## Cd2AsH (P4/mmm)
PW91 results
near-Fermi-level density of states (DOS, window half-width ≈ 0.2 eV): 0.245 states/eV per atom
mean Fermi speed: 7.660 10⁵ m/s
single-crystal elastic constant C11: 71.01 GPa
single-crystal elastic constant C12: 71.60 GPa
single-crystal elastic constant C13: 42.47 GPa
single-crystal elastic constant C33: 89.44 GPa

## lithium thallium germanide LiTlGe (P6<sub>3</sub>mc)
r²SCAN results
remark: doubtful: it includes the strain energy of another functional's geometry
formation enthalpy: -0.07 eV/atom

## α-N<sub>4</sub>Si<sub>3</sub>
PBE0 results
calculated bandgap energy: 6.83 eV
measured: optical gap 5.6 eV (powder, diffuse reflectance edge)

## Na4PNF2 (P3m1), at 3 GPa
GGA-PBE results
ΔV/V<sub>0</sub>: -9.330 %

## potassium molybdenum chloride K<sub>2</sub>MoCl<sub>6</sub> (Fm-3m), +1.5% biaxial strain in the (111) plane
GGA-PBE results
near-Fermi-level density of states (DOS, window half-width ≈ 0.2 eV): 0.570 states/eV per atom
spin polarisation in the vicinity of the Fermi level: 100 %
maximum spin magnetic moment on a single atom: 1.695 μ_B

## rhombohedral BiLaO6Sc2 (#155), fixed LaBiAl2O6 cell
GGA-PBE results
calculated bandgap energy: 2.22 eV

## tetragonal O<sub>3</sub>W (P4/nmm), +1.6% biaxial strain in the (001) plane
LDA results
calculated bandgap energy: 0.51 eV
measured: O3W (P21/c): band gap 2.8 eV (n-type)

## niobium molybdenum sulfide NbMoS<sub>4</sub> (R3m), -0.8% uniaxial strain along [1-100]
LDA results
near-Fermi-level density of states (DOS, window half-width ≈ 0.2 eV): 0.408 states/eV per atom
strain-induced change in total energy: 0.653 meV atom⁻¹
uniaxial tensile stress (negative in compression): -1.556 GPa